| crystal | symmetry | case | theory | remark | result | experiment |
|---|---|---|---|---|---|---|
| Pb2ZrHfO6 | P4/mmm | - | SevenNet-l3i5 (machine-learned potential) | - | average volume per atom 14.6 Å^3/atom | - |
| Al$_8$P$_2$As$_3$Sb$_3$ | P3m1 | uniaxial [0001] strain of +2.4% | DFT-PBE | - | calculated energy gap 0.21 eV | - |
| In2GaAlN4 | P3m1 | -0.5% biaxial strain in the (0001) plane | PET-MAD-S 1.6 (machine-learned potential) | - | E$_{strain}$ 0.679 meV per atom; average in-plane stress (tensile positive) -1.664 GPa | - |
| Pt$_2$HgTe$_3$ | P$\bar{3}$m1 | - | DFT (r2SCAN) | - | average volume per atom 25.4 Å^3/atom | - |
| chalcopyrite AgGaS2 | I-42d | +2% biaxial strain in the (001) plane | DFT (LDA) | - | calculated energy gap 0.82 eV | unstrained AgGaS2 (I-42d): band gap 2.62 eV (298 K) |
| ZrSe3 | - | sheet, +1.6% biaxial strain in its plane | DFT (r2SCAN) | - | CBM depth below vacuum 4.88 eV | - |
| CrTiVN$_3$ | P$\bar{3}$m1 | - | DFT (LDA) | - | magnetization M 0.00 Bohr magnetons per atom | - |
| zinc-blende SnC | - | - | DFT-PBE | - | calculated smallest direct gap 0.635 eV | - |
| In$_2$GaAlSb$_4$ | R3m | - | DFT-PBEsol | - | lattice parameter along the a axis 4.480 Å; c 43.85 Å; ρ 5.316 g/cm³; mean nearest-neighbour (NN) spacing 2.701 Å; d$_{min}$(In–first shell) 2.780 Å; longest In bond length in the first coordination shell 2.822 Å | - |
| Pb$_2$ZrTiO$_6$ | I4mm | - | DFT-PBE | - | E$_f$ -2.44 eV atom⁻¹ | - |
| Hf4CrN5 | I4/m | -1% biaxial strain in the (001) plane | DFT-PBE | - | calculated energy gap 0.00 eV | - |
| In$_4$AlAs$_5$ | R3m | - | DFT (LDA) | - | E$_f$ -0.27 eV atom⁻¹ | - |
| HfTe$_2$ | P$\bar{3}$m1 | - | rev-vdW-DF2 | - | c$_{13}$ 11.48 GPa; c$_{33}$ 34.27 GPa; c$_{44}$ 12.67 GPa | - |
| Co$_6$TiSiGe$_5$ | P6mm | - | DFT (LDA) | - | average volume per atom 12.0 Å^3/atom | - |
| Pb$_4$ICl$_7$ | Pm | - | r2SCAN+SOC | - | average volume per atom 28.5 Å^3/atom | - |
| fcc Al | - | - | PET-OMAD-S (machine-learned potential) | - | average volume per atom 16.2 Å^3/atom | volume 16.41 Å³/atom (diffraction) |
| Ni$_3$Te$_2$ | P2$_1$/m | under biaxial strain of -0.5% in the (001) plane | rSCAN | - | density of states within about 0.2 eV of the Fermi energy 0.756 states/eV per atom | - |
| bronze-phase TiO$_2$ | - | - | DFT-PBEsol | - | calculated energy gap 2.67 eV | band gap 3.0 eV (TiO2 (B), n-type) |
| BaTiO$_3$ | Amm2 | uniaxial [010] strain of +3% | HSEsol | - | calculated energy gap 3.99 eV | unstrained BaTiO3 (phase not stated): band gap 3.41 eV (polycrystal, thermal gap extrapolated to 0 K from high-temperature redox enthalpies, high-temperature equilibrium conductivity) |
| PtNi$_3$Ge$_2$Si$_2$ | Pm | - | DFT (r2SCAN) | - | average volume per atom 13.4 Å^3/atom | - |
| RhCuAl4 | Cmmm | at 15 GPa | DFT (r2SCAN) | - | density of states within about 0.2 eV of the Fermi energy 0.346 states/eV per atom | - |
| L10-ordered PtFe | - | - | DFT-PBE | not the ground state | magnetization M 0.00 Bohr magnetons per atom | net moment 1.7 μB/atom |
| In$_3$AlP$_4$ | R3m | under biaxial strain of -2% in the (0001) plane | DFT-PBEsol | doubtful | low-frequency dielectric constant 12.8 | - |
| ThIr$_2$Si$_2$ | P4/nmm | under biaxial strain of -1.5% in the (001) plane | LAK | doubtful | density of states within about 0.2 eV of the Fermi energy 0.465 states/eV per atom | - |